Computed values

[r2SCAN] PbSiO3 in #221: compression modulus = 228 GPa; vs measured: PbSiO3 (P2/c): bulk modulus 52 GPa (synchrotron X-ray diffraction in a diamond anvil cell with helium)
[r2SCAN] strontium ruthenium copper oxide Sr2RuCuO6 in #87 (remark: doubtful: it relaxed to a cell whose proportions differ from the given one's by over 8%): compression modulus = 153 GPa
[r2SCAN] InGaSSe in Pmn21 (remark: doubtful: it relaxed to a cell whose proportions differ from the given one's by over 8%): compression modulus = 23 GPa
[PET-OMAD-S (machine-learned potential)] CaRhGeSi2 in #107: compression modulus = 98 GPa
[EAM (force field)] Pt5PdCu4 in P4/mmm: compression modulus = 207 GPa
[PET-OMAD-S+D3(BJ) (machine-learned potential)] BiSbSeTe2 in #10: compression modulus = 46 GPa
[MACE-MPA-0 (machine-learned potential)] Ba2AgSi in R3m: compression modulus = 20 GPa
[rigid-ion Morse (force field)] LN-type ZnSnO3: compression modulus = 180 GPa
[PET-OMat-S (machine-learned potential)] Ni8CuAu in C2/m: compression modulus = 186 GPa
[SevenNet-l3i5 (machine-learned potential)] rubidium manganese vanadium chloride RbMnVCl6 in #149: compression modulus = 18 GPa
[PBEsol] Ga2CrAlO6 in R3: compression modulus = 229 GPa
[r2SCAN] potassium chromium telluride KCrTe2 in #166: compression modulus = 36 GPa